Computed values

Task: estimate the PBEsol result for CdSr2Sb2 (Cmc21) (-0.5% uniaxial strain along [001]).
Answer: volume per atom 33 Å^3/atom

Task: estimate the PET-OMat-S (machine-learned potential) result for CoSc3N (Pm-3m).
Answer: volume per atom 16 Å^3/atom

Task: estimate the PET-MAD-S 1.6 (machine-learned potential) result for Cu2GeTe3 (Imm2).
Answer: volume per atom 27 Å^3/atom

Task: estimate the PBEsol result for LiICl2 (P63/mmc).
Answer: volume per atom 26 Å^3/atom

Q: What does vdW-DF2 give for MnNi2Al (Fm-3m)?
A: The volume per atom is 13 Å^3/atom.

Q: What does BEEF-vdW give for Cr2TiCN2 (P3m1)?
A: The volume per atom is 9 Å^3/atom.

Task: estimate the rSCAN result for ordered Si0.5Ge0.5 (P-6m2).
Answer: volume per atom 21 Å^3/atom

Task: estimate the PET-OMat-S (machine-learned potential) result for Ga (R-3m) (at 1 GPa).
Answer: volume per atom 22 Å^3/atom
Experiment gives Ga (Cmcm) at ambient pressure a volume of 18.68 Å³/atom (257 K, diffraction).

Q: What does PBEsol give for HgCu2SiSeS2Te (Cm) (-0.5% uniaxial strain along [100])?
A: The volume per atom is 22 Å^3/atom.

Task: estimate the EAM (force field) result for Au3Mg (I4/mmm).
Answer: volume per atom 18 Å^3/atom
When Au3Mg (Cmcm) is measured, the volume is 16.92 Å³/atom (diffraction).

Task: estimate the rVV10 result for MgCN2 (R-3m).
Answer: volume per atom 11 Å^3/atom

Task: estimate the PBEsol result for CuZr2H2 (I4/mmm).
Answer: volume per atom 12 Å^3/atom

Q: What does PBEsol give for Fe3S4 (Fd-3m) (at 5 GPa) (remark: doubtful)?
A: The volume per atom is 14 Å^3/atom.
Measurements on Fe3S4 (R-3m) at ambient pressure find a volume of 17.13 Å³/atom (diffraction).

Task: estimate the MACE-MPA-0 (machine-learned potential) result for LaCsS2 (R3m).
Answer: volume per atom 33 Å^3/atom

Q: What does MACE-MPA-0 (machine-learned potential) give for BiIn4 (P-3m1) (-1.6% uniaxial strain along [1-100])?
A: The volume per atom is 29 Å^3/atom.

Task: estimate the PET-MAD-S 1.6+D3(BJ) (machine-learned potential) result for Zn2As3Br (C2/c).
Answer: volume per atom 22 Å^3/atom